Within B3PW91, WMoSe₂Te₂ (P6̄m2) (+0.75% biaxial strain in the (0001) plane) (remark: doubtful: the step to a band edge, which was taken from another method's bands, may not hold here) is found to have a calculated electronic band gap of 1.06 eV.

Within PET-OMAD-S (machine-learned potential), HfMoCN (P3m1) is found to have an elastic constant C44 of 129.2 GPa, a polycrystalline Poisson's ratio ν (Hill average) of 0.255, a polycrystalline longitudinal sound velocity of 6.571 km/s, a shear sound speed (polycrystalline) of 3.768 km/s and a θD from the mean sound velocity of 560.9 K.

As measured, PbSb2O6 (P-31m) at ambient pressure has a volume of 14.54 Å³/atom (diffraction). Within GGA-PBE, rosiaite (PbSb₂O₆) (at 1.5 GPa) is found to have a cell volume per atom of 15.0 Å³ per atom.

Hf₂MoMnAl₂ (Amm2) (-1% biaxial strain in the (010) plane) was studied in PET-OMat-S (machine-learned potential), where its energy difference ΔE with respect to the unstrained lattice equals 2.829 meV per atom and its mean biaxial stress (tension positive) equals -2.704 GPa.

Within PET-OMAD-S+D3(BJ) (machine-learned potential), Y₂Sc₂AlInN₆ (P2/m) (-4.5% biaxial strain in the (001) plane) is found to have an energy difference ΔE with respect to the unstrained lattice of 70.49 meV per atom and a mean biaxial stress (tension positive) of -23.14 GPa.

W₄MoC₅ (Cm) was studied in MACE-MPA-0 (machine-learned potential), where its lowest optical phonon frequency at Γ (imaginary shown as negative) equals 117.3 cm^-1.

Within GGA-PBEsol, InGaAl4N6 (P3m1) is found to have a lattice parameter along the a axis of 3.185 angstrom, a length of lattice vector c of 15.57 angstrom, a D_calc of 4.570 g/cm³ and an average distance from each atom to its closest neighbor of 1.914 angstrom.

TiCrC₂ (R3̄m) (+0.5% biaxial strain in the (0001) plane) was studied in PET-OMat-S (machine-learned potential), where its energy difference ΔE with respect to the unstrained lattice equals 0.635 meV per atom and its mean biaxial stress (tension positive) equals 2.236 GPa.

As measured, Al2O3 (R-3c) has a volume of 8.50 Å³/atom (diffraction). Within rigid-ion Morse (force field), Al2O3 (R3m) is found to have a cell volume per atom of 8.8 Å³ per atom.

Within GGA-PBE, ZnO (R3̄m) (on the lattice of NiO) (remark: doubtful) is found to have an elastic constant C12 of 199.3 GPa.

Experiment gives GaN (P63mc) a volume of 11.52 Å³/atom (diffraction). Within GFN1-xTB (tight binding), GaN (P63/mmc) is found to have a cell volume per atom of 11.3 Å³ per atom.

Within MACE-MPA-0 (machine-learned potential), a sheet of GeSb2S4 is found to have a lowest optical phonon frequency at Γ (imaginary shown as negative) of 36.51 cm^-1.